Simulation summary

We ran WC on MgCd2Zn3O6 (space group P31m, No. 157) (remark: doubtful: it includes the strain energy of another functional's geometry) and found that its ΔE_mix vs. P3m1 CdZnO2 and P3m1 MgZnO2 is -6.790 meV per atom.
When the (100) surface of Sn2ZnO3 (space group C2/m, No. 12) (t_film = 8.9 Å) is calculated with DFT (PBEsol), the calculated band-gap energy is 1.93 eV.
When the (110) surface of CsCl-type CsBr (space group Pm-3m, No. 221) (t_film = 15.0 Å) is calculated with DFT (PBEsol), the E_vac − E_CBM is 1.27 eV.
When a sheet of GeSb2Se2Te2 (space group R3m) (1 layer) is calculated with DFT-LDA (remark: doubtful), the VBM depth below vacuum is 5.27 eV.
When the (11-20) surface of ZnSiN2 (space group R3m) (4.6 Å film) is calculated with HSE06@PBE, the calculated band-gap energy is 2.26 eV.
We ran PBEsol+D3(BJ) on the (11-20) surface of wurtzite GaP (space group P63mc) (5.8 Å film) and found that its calculated band-gap energy is 1.06 eV. In experiments on GaP (P63mc), the band gap is 2.19 eV (nanostructure, film, 10 K, photoluminescence excitation).
When substitutional In on the Sn site (site 2 of 3) in Sn3GeO8 (space group P2, No. 3) (1/6 substitution) is calculated with DFT (PBEsol), the net spin magnetisation per cell is 1 μB and the largest local magnetic moment (spin contribution) is 0.108 μB.
We ran DFT (r2SCAN) on the (110) surface of zinc-blende GaBi (t_film = 6.7 Å) and found that its vacuum work function is 4.25 eV.
We ran DFT (r2SCAN) on the (110) surface of EuO (space group Fm-3m, No. 225) (t_film = 7.0 Å) and found that its calculated band-gap energy is 0.00 eV. When bulk EuO (Fm-3m) is measured, the band gap is 1.12 eV.
We ran SevenNet-0 (machine-learned potential) on Al4AsSb3 (space group Cm) and found that its bulk elastic modulus is 52 GPa.
We ran rev-vdW-DF2 on CdI2-type FeBr2 and found that its atomic volume is 24.2 A^3/atom. Experiment gives it a volume of 25.63 Å³/atom (293 K, diffraction).
We ran DFT-LDA on B12AsP (space group R3m, No. 160) and found that its atomic volume is 8.7 A^3/atom.
We ran PBE+D3(BJ) on a 2D sheet of HfTiSe4 (space group C2/m, No. 12) (2-layer slab) (remark: doubtful) and found that its density of states within about 0.2 eV of the Fermi energy is 0.162 states/eV per atom.
When As substituting for S in Cd3S2Se (space group P-3m1) (1 in 8) is calculated with DFT (PBEsol) (remark: doubtful: the average over energy may be far from the value at the Fermi level itself, and can even change the other way), the density of states within about 0.4 eV of the Fermi energy is 0.272 states/eV per atom.
When TiTaAl4 (space group Amm2, No. 38) is calculated with DFT (PBE), the formation energy per atom is -0.34 eV/atom.
When the (11-20) surface of TlBiS2 (space group R-3m) (8.2 Å film) is calculated with PBE0@PBE, the calculated minimum vertical band gap is 2.760 eV. When bulk TlBiS2 (R-3m) is measured, the band gap is 0.4 eV.
When substitutional Bi on the Te site (site 1 of 4) in WMoS2Te2 (space group P3m1, No. 156) (1/12 substitution) is calculated with PBE+D3(BJ), the unit cell dimension a is 3.315 Å, the unit-cell parameter c is 25.76 Å, the average distance from the dopant site to its 3 nearest neighbors is 2.878 Å and the relative variation of the volume per atom is -0.106 %.
We ran DFT (PBE) on the (100) surface of IrSbS (space group Pmn2_1, No. 31) (t_film = 7.7 Å) and found that its E_vac − E_CBM is 4.93 eV.
We ran PBE+D3(BJ) on BiTeCl (space group P63mc) (under +4.5% of biaxial strain in the (0001) plane (on the ordered crystal's own axes)) and found that its unit cell dimension a is 4.435 Å and its unit-cell parameter c is 11.64 Å. When BiTeCl (hexagonal layered low-pressure phase, P63mc) is measured, a = 4.245, c = 12.399 Å (single crystal, single-crystal XRD).
We ran DFT-LDA on a neutral Ge-on-Si antisite in Hf2V2GeSi (space group P4mm, No. 99) (supercell of 24 atoms) and found that its density of states within about 0.4 eV of the Fermi energy is 0.460 states/eV per atom.
We ran DFT (PBE) on AuGaO2 (space group P63/mmc) and found that its unit cell dimension a is 3.053 Å and its unit-cell parameter c is 12.44 Å.
When the (0001) surface of TaGeSi (space group P3_212, No. 153) (t_film = 6.6 Å) is calculated with DFT (PBEsol), the vacuum work function is 4.32 eV.
When WMoP2I2 (space group Pmc2_1, No. 26) is calculated with r²SCAN+D3(BJ), the unit cell dimension a is 3.434 Å, the unit-cell parameter b is 12.69 Å, the unit-cell parameter c is 6.181 Å, the D_calc is 7.341 g/cm³, the nearest-neighbor distance averaged over all atoms is 2.523 Å and the mean nearest-neighbour (NN) distance of tungsten for a coordination number of 8 is 2.699 Å.
We ran DFT-LDA on ScGaO3 (space group C2/m) (remark: doubtful: it includes the strain energy of another functional's geometry) and found that its formation energy per atom is -3.00 eV/atom.